Simulation summary

Experiment gives Cu2NiSn (Fm-3m) a volume of 13.26 Å³/atom (diffraction). We ran SevenNet-l3i5 (machine-learned potential) on L21 Cu<sub>2</sub>NiSn and found that its average volume per atom is 13.9 Å³ per atom.
We ran DFT-LDA on FeB-type TiSi (Pnma) (+2% (100) biaxial strain) and found that its average volume per atom is 14.5 Å³ per atom.
When RuIn<sub>3</sub> (P4<sub>2</sub>/mnm) (under uniaxial strain of -3% in the [110] direction) is calculated with GGA-PBE, the average volume per atom is 22.9 Å³ per atom.
Experimentally, HfN (Fm-3m) has a volume of 11.53 Å³/atom (diffraction). We ran GGA-PBE on rock salt HfN (Fm-3m) and found that its average volume per atom is 11.6 Å³ per atom.